Task: estimate the GGA-PBEsol result for RbIO3 (rubidium iodate) in No. 31.
Answer: mean atomic volume 18.0 Å³/atom
In experiments on RbIO3 (Pm-3m), the volume is 18.47 Å³/atom (diffraction).

Q: What does EAM (force field) give for TiMo2 in I4/mmm?
A: The mean atomic volume is 16.1 Å³/atom.

Q: What does PET-MAD-S 1.6 (machine-learned potential) give for La3Pt2CuIn3 in No. 189?
A: The mean atomic volume is 23.7 Å³/atom.

Q: What does PET-OMat-S (machine-learned potential) give for SrPd2Sb in No. 62?
A: The mean atomic volume is 23.1 Å³/atom.

Q: What does r²SCAN give for RuPt4Pd3 in I4/mmm?
A: The mean atomic volume is 14.9 Å³/atom.

Q: What does MACE-MPA-0 (machine-learned potential) give for Cd2Hg4Zn6Te3Se9 in Fmm2?
A: The mean atomic volume is 28.5 Å³/atom.

Task: estimate the GGA-PBEsol result for SrZnGa3 in No. 42.
Answer: mean atomic volume 20.0 Å³/atom

Q: What does HSE give for BaSrCdPBi in No. 36?
A: The mean atomic volume is 32.9 Å³/atom.

Task: estimate the GGA-PBEsol result for Pt2Cu in No. 62.
Answer: mean atomic volume 14.0 Å³/atom

Q: What does r²SCAN give for ε-Cu3Sn in Pmmn?
A: The mean atomic volume is 14.1 Å³/atom.
When it is measured, the volume is 14.05 Å³/atom (diffraction).

Task: estimate the GGA-PBEsol result for Nb4AlGeC2 in No. 187.
Answer: mean atomic volume 14.2 Å³/atom

Q: What does PET-OMAD-S (machine-learned potential) give for Y4SeS3Te2 in No. 5?
A: The mean atomic volume is 29.5 Å³/atom.

Task: estimate the GGA-PBEsol result for SrAg2Al2 in No. 139.
Answer: mean atomic volume 21.5 Å³/atom

Q: What does MACE-MPA-0 (machine-learned potential) give for Sn2Ge4TeS5 in No. 6 (remark: doubtful: it relaxed to a cell whose proportions differ from the given one's by over 8%)?
A: The mean atomic volume is 25.8 Å³/atom.

Q: What does N12 give for La2Ru3Ni in R-3m?
A: The mean atomic volume is 17.9 Å³/atom.

Task: estimate the GGA-PBEsol result for Sc4HfTiNb2Ge4 in No. 121.
Answer: mean atomic volume 18.7 Å³/atom